ordered K0.75Li0.25NbO3 (P4mm, no. 99) by r2SCAN => formation energy per atom -2.76 eV/atom
TlNb2O5 (Pnma, no. 62) by r2SCAN => mass per unit volume 6.40 g/cc, signed distance to the hull of all other phases (positive above) 63 meV per atom, cohesive energy 6.11 eV/atom
La3AgO6 (P2/m) by r2SCAN => calculated bandgap 1.41 eV
Li3BiMg2O6 (Fddd, no. 70) by r2SCAN+rVV10 => vertical energy gap from the conduction band edge to the next band up 0.78 eV, minimum splitting between the top two valence bands near the VBM 0.00 eV, smallest principal effective mass of holes 1.37 m0, maximum eigenvalue of the hole effective-mass tensor 10.35 m0, energy separation between the VBM and the opposite-spin valence band edge 0.00 eV, VB1–VB2 splitting at the VBM 0.12 eV
Nb2VO3 (P4/mmm, no. 123) by r2SCAN => mass per unit volume 6.67 g/cc, signed distance to the hull of all other phases (positive above) 38 meV per atom, cohesive energy 6.54 eV/atom, DOS at the Fermi level 0.40 per eV per atom
Na2Mg4TiF14 (C2/m, no. 12) by r2SCAN => mean atomic volume 11.9 A^3/atom
Cu3HgTeI3 (R3m, no. 160) by HSE06 => calculated bandgap 1.12 eV
PdPtB (P2_12_12_1, no. 19) by r2SCAN => total magnetic moment per atom 0.00 μB/atom
Mg2Cu3Be(10-10) (P6_3/mmc, no. 194) by PBEsol => surface energy σ 1.49 J/m2
Sc2Cr2GeO11 (R-3) by HSE06 => calculated direct band gap 3.19 eV, calculated SOC-corrected band gap 3.16 eV
NaPbLaRh6B7N7Te12 (P3) by r2SCAN+rVV10 => total magnetic moment per atom 0.00 μB/atom
ScHfGe4 (C2/m, no. 12) by r2SCAN => mean atomic volume 18.0 A^3/atom
Ba12SrO6(O2)7 (I4/mmm, no. 139) by r2SCAN => mass per unit volume 5.69 g/cc, signed distance to the hull of all other phases (positive above) 32 meV per atom, cohesive energy 4.83 eV/atom
K3Mg3H2F7 (P4/mmm) by r2SCAN => EST(h⁺) 0.67 eV, separation between the STH level and the top of the valence band 3.20 eV
LiLa3SnTe3 (Cc, no. 9) by r2SCAN+rVV10 => mass per unit volume 6.47 g/cc, signed distance to the hull of all other phases (positive above) 108 meV per atom, cohesive energy 4.60 eV/atom
Ni26Bi15S16 (Pm, no. 6) by r2SCAN+rVV10 => mass per unit volume 8.58 g/cc, cohesive energy 4.07 eV/atom, DOS at the Fermi level 0.33 per eV per atom
Cu2SiTe2Se (Cmc21), (100) surface by r2SCAN+rVV10 => surface energy σ 0.34 J/m2
Ti3W2NiCu3 (I4mm) by r2SCAN (remark: the magnetic order is undecided) => total magnetic moment per atom 0.06 μB/atom
MoGaAl (Amm2, no. 38) by r2SCAN+rVV10 => total magnetic moment per atom 0.00 μB/atom
Li2SrOsSi (P4/nmm, no. 129) by r2SCAN => bulk modulus B 33 GPa
ordered AcGa0.5Al0.5O3 (P4/mmm, no. 123) by r2SCAN => mass per unit volume 9.03 g/cc, signed distance to the hull of all other phases (positive above) 2 meV per atom, cohesive energy 6.33 eV/atom
ScInAl2O6 (R3, no. 146) by r2SCAN => mean atomic volume 10.0 A^3/atom
MgGa2SnN4 (I-4, no. 82), H(i) by r2SCAN (remark: may include the filling of a band) => binding energy Eb of one inserted H atom -1.80 eV
chalcopyrite CuInS2 by HSE06 => mean atomic volume 21.5 A^3/atom; vs measured: volume = 21.22 Å³/atom (diffraction)
CsPd2S3 (R-3m, no. 166) by r2SCAN+rVV10 => formation energy per atom -0.75 eV/atom
CaCu5-type LaNi5(11-20) by r2SCAN => WF 3.74 eV; vs measured: LaNi5 (phase not stated): work function = 3.47 eV (1200 to 1450 K, thermionic, at maximum emission current, thermionic emission)
La2CePN5 (P4/ncc) by r2SCAN => total magnetic moment per atom 0.00 μB/atom
Ni23RuO24 (P-3m1) by r2SCAN+U => calculated bandgap 1.23 eV
Sr3As4Te3 (P2/c) by r2SCAN+rVV10 => mean atomic volume 31.6 A^3/atom
Zn2Sb(BO3)3 (P-3c1) by r2SCAN+rVV10 => mean atomic volume 9.7 A^3/atom
KSr4P2I3 (P-3m1, no. 164) by r2SCAN => formation energy per atom -1.67 eV/atom
CuMg4O5 (I4/m, no. 87) by r2SCAN+U => mean atomic volume 9.4 A^3/atom